Computed values

[WC] monoclinic Ge2Sc2Te5 in Cm, #8: calculated smallest direct gap = 1.097 eV
[HSE06] orthorhombic cadmium chloride in Pnnm, #58, using the CaCl2 cell parameters: calculated smallest direct gap = 3.668 eV [observed: unstrained CdCl2 (R-3m): band gap = 6.4 eV (single crystal, near-normal-incidence reflectance)]
[r2SCAN] SrCaSn2O6 in Fm-3m: calculated smallest direct gap = 2.355 eV
[r2SCAN] trigonal ordered Hf0.5Ti0.5O2 in P-3m1, #164: calculated smallest direct gap = 3.944 eV
[HSE06@PBE] rhombohedral ordered CdS0.5Se0.5 in R3m, #160: calculated smallest direct gap = 1.520 eV
[PBE0] cubic perovskite barium zirconate, (110) biaxial strain, ε∥ = +2%, ε⊥ = 0: calculated smallest direct gap = 5.499 eV [observed: unstrained BaZrO3 (cubic perovskite, Pm-3m): smallest direct gap = 5.3 eV (Γ-Γ)]
[HSE06] anatase HfO2 in I41/amd: calculated smallest direct gap = 6.313 eV [observed: HfO2 (monoclinic, P21/c): smallest direct gap = 5.61 eV (powder, 300 K, diffuse reflectance)]
[HSE06] GeS2, sheet: calculated smallest direct gap = 2.772 eV
[LDA] Sr2HfSnO6 in I4/m, -1% uniaxial strain along [110]: calculated smallest direct gap = 4.527 eV
[HSE06@PBE] monoclinic TaNbO5 in Cm, #8, under biaxial strain of -0.75% in the (001) plane: calculated smallest direct gap = 4.885 eV
[r2SCAN] orthorhombic ordered In0.5Ga0.5Se in I222, #23, (001) biaxial strain, ε∥ = +3.6%, ε⊥ = 0: calculated smallest direct gap = 0.484 eV
[PBE] ScGa3N4 in P-6m2: calculated smallest direct gap = 0.894 eV
[AM05] Ba3In2O6 in I4/mmm: calculated smallest direct gap = 1.462 eV
[PBE] rhombohedral ordered Mg0.25Cd0.125Zn0.625Se in R3m, #160, using the Mg2CdZn5S8 cell parameters: calculated smallest direct gap = 1.345 eV
[GW (G0W0@PBE)] rhombohedral LaYAl2O6 in R32, #155: calculated smallest direct gap = 6.942 eV
[GW (G0W0@PBE)] rock-salt lithium hydride: calculated smallest direct gap = 4.824 eV